rhombohedral Li5MgAlSi in #160 | r2SCAN | mean atomic volume: 16 A^3/atom
alpha-BaZn2As2 in Pnma | HSE06 | mean atomic volume: 23 A^3/atom [lab value: volume 23.19 Å³/atom (diffraction)]
tetragonal ordered Cs0.5K2.5OI in #123 | r2SCAN+rVV10 | mean atomic volume: 31 A^3/atom
hexagonal ordered Ba0.5Sr0.5TiO3 in #194 | r2SCAN | mean atomic volume: 13 A^3/atom